Calculated properties

* orthorhombic Bi₃InSe₂Te₄ [Imm2, orthorhombic]: GFN1-xTB (tight binding) (remark: doubtful: it relaxed to a cell whose proportions differ from the given one's by over 8%) atomic volume 28 Å3/atom
* monoclinic Co₃NiSi₄Zr₄ [Pm, monoclinic]: r²SCAN atomic volume 15 Å3/atom
* hexagonal AlBFe₆Ga [P6̄, hexagonal], spins ferromagnetic: r²SCAN atomic volume 12 Å3/atom
* monoclinic Li₂O₃Ta [C2/m, monoclinic], C2/m order: SevenNet-l3i5 (machine-learned potential) atomic volume 10 Å3/atom
* trigonal C₄Nb₆TaW [P3m1, trigonal], -1% biaxial strain in the (0001) plane: GGA-PBEsol atomic volume 13 Å3/atom
* tetragonal AsPd₅Pt [P4/mmm, tetragonal]: DFT-LDA atomic volume 15 Å3/atom
* tetragonal CGeSi [I4̄m2, tetragonal], +1.5% biaxial strain in the (001) plane: r²SCAN atomic volume 14 Å3/atom
* monoclinic AuCuNa₂Se₂ [C2/m, monoclinic]: GGA-PBEsol atomic volume 25 Å3/atom
* tetragonal FO₃Pb₂Sc [P4/nmm, tetragonal]: WC atomic volume 15 Å3/atom
* C8H7BrO2Ru [P-1]: r²SCAN+D3(BJ) atomic volume 12 Å3/atom [experimental value: volume = 12.71 Å³/atom (298 K, diffraction)]
* hexagonal CoCu₂Ni [P6̄m2, hexagonal]: GGA-PBEsol atomic volume 11 Å3/atom
* FeSi-type RuSi [P213], +1.6% uniaxial strain along [110]: GGA-PBEsol atomic volume 13 Å3/atom